Calculated properties

r2SCAN run on tetragonal CeSi2 (cerium disilicide) in I4_1/amd finished: bulk modulus B0 = 80 GPa
r2SCAN run on cubic Al3Zr3N in Fd-3m finished: bulk modulus B0 = 144 GPa
r2SCAN run on hexagonal InScS2 in P6_3/mmc finished: bulk modulus B0 = 52 GPa
PBEsol run on PdPt3Bi4 in P-3m1 finished: bulk modulus B0 = 118 GPa
r2SCAN run on orthorhombic W2Sc3Si4 in Pnma finished: bulk modulus B0 = 157 GPa
r2SCAN run on tetragonal ScCsO2 in P4/nmm finished: bulk modulus B0 = 45 GPa
r2SCAN run on Cr8Ni3Al in C2/m finished: bulk modulus B0 = 133 GPa
r2SCAN run on tetragonal BeNi4Ta in P4/nmm finished: bulk modulus B0 = 229 GPa
r2SCAN run on La2Lu3YMoSb2 in Pmm2 finished: bulk modulus B0 = 58 GPa
r2SCAN+rVV10 run on rhombohedral Bi2Ba2O7 in R-3m finished: bulk modulus B0 = 113 GPa
r2SCAN run on K3GdBr6 in P21/c finished: bulk modulus B0 = 14 GPa
r2SCAN+rVV10 run on rock-salt lead(II) telluride finished: bulk modulus B0 = 45 GPa [observed: bulk modulus 41.1 GPa (NaCl type, single crystal, 298 K, ultrasonic)]
PBEsol run on trigonal MoW12Ta3N24 in P-31m finished: bulk modulus B0 = 273 GPa
r2SCAN run on chalcopyrite In0.5Ga0.5Sb finished: bulk modulus B0 = 48 GPa
r2SCAN run on tetragonal AlNb2SiAs2 in P-4m2 finished: bulk modulus B0 = 151 GPa
r2SCAN run on Zr3N4 in C2/m finished: bulk modulus B0 = 193 GPa [observed: Zr3N4 (I-43d): bulk modulus 213 GPa (equation of state)]
PBEsol run on hexagonal TaS (tantalum monosulfide) in P-6m2 finished: bulk modulus B0 = 217 GPa
r2SCAN+rVV10 run on orthorhombic ordered Cd0.75Zn0.25Te0.5Se0.5 in Pmn2_1 finished: bulk modulus B0 = 50 GPa
r2SCAN run on orthorhombic Zn2SiO4 (zinc silicate) in Pbca finished: bulk modulus B0 = 121 GPa
r2SCAN run on tetragonal RuTa3 in P4/mmm finished: bulk modulus B0 = 241 GPa
r2SCAN+rVV10 run on monoclinic Ga3Cs4BTe8 in Cc finished: bulk modulus B0 = 22 GPa
r2SCAN run on orthorhombic Ga9Pt2Tm3 in Immm finished: bulk modulus B0 = 102 GPa
r2SCAN+rVV10 run on orthorhombic AuNa2As in Cmcm finished: bulk modulus B0 = 36 GPa
r2SCAN run on monoclinic CuNaS2 in C2/m finished: bulk modulus B0 = 38 GPa